Calculated properties

Within DFT-LDA, ScPbPBr2 (space group P-6m2, hexagonal) (remark: without LO-TO splitting) is found to have a top optical phonon of 406 cm⁻¹.
Within PET-OMat-S+D3(BJ) (machine-learned potential), BiSbSeTe2 (space group R3m, rhombohedral) is found to have an elastic constant C44 of 31.27 GPa.
Within DFT-LDA, Be3ZnS2Se2 (space group I4/mmm) is found to have a calculated band gap of 0.00 eV.
Li2HN (space group R3m, rhombohedral) was studied in DFT (PBE), where its volume equals 8.4 Å³ per atom.
WVN2 (space group P3m1) was studied in revPBE, where its density of states within about 0.2 eV of the Fermi level equals 0.863 states/eV per atom.
Within RPBE, HgB2CGe (space group Pmn21, orthorhombic) is found to have a density of states within about 0.2 eV of the Fermi level of 0.231 states/eV per atom.
Within DFT (PBEsol), CdTiPAs (space group R3m, rhombohedral) (remark: without LO-TO splitting) is found to have a top optical phonon of 430 cm⁻¹.
Co4NiAl5 (space group P4/m) (-3.6% biaxial strain in the (001) plane) was studied in TPSS, where its density of states within about 0.2 eV of the Fermi level equals 0.445 states/eV per atom, its spin polarisation near the Fermi level equals 17.79 % and its largest spin moment on one atom equals 0.320 μB.
VSSe (space group P3m1, trigonal) (+1.6% (0001) biaxial strain) was studied in DFT-LDA, where its net moment equals 0.00 μB per atom.
AgAu2Sn (space group Pmm2) was studied in MACE-MPA-0 (machine-learned potential), where its energy of formation equals -0.07 eV per atom.
Within DFT (r2SCAN), ordered Hf0.25Zr0.75N (space group C2/m, monoclinic) (uniaxial [100] strain of -2%) is found to have a volume of 11.8 Å³ per atom.
When Se (P3121) is measured, the volume is 26.10 Å³/atom (diffraction). Se (space group P3121, trigonal) was studied in PBE+D3, where its volume equals 25.4 Å³ per atom.
AgLiS (space group Cmcm, orthorhombic) was studied in MACE-MPA-0+D3(BJ) (machine-learned potential), where its shear modulus (Hill average) equals 13.23 GPa, its Young's modulus (Hill average) equals 34.59 GPa, its Poisson's ratio (Hill average) equals 0.307, its longitudinal speed of sound in a polycrystal equals 3.200 km/s, its transverse speed of sound in a polycrystal equals 1.689 km/s and its elastic Debye temperature equals 216.4 K.
Pb6SnSe7 (space group R-3) was studied in HSE03, where its calculated smallest direct gap equals 0.340 eV.
Within SevenNet-0 (machine-learned potential), ordered Ni2Ge0.5Si0.5 (space group P-6m2, hexagonal) is found to have an energy of formation of -0.39 eV per atom.
WSeTe (space group P-6m2) (+1.5% biaxial strain in the (0001) plane) was studied in DFT-LDA, where its mean electron mass equals 0.43 electron masses.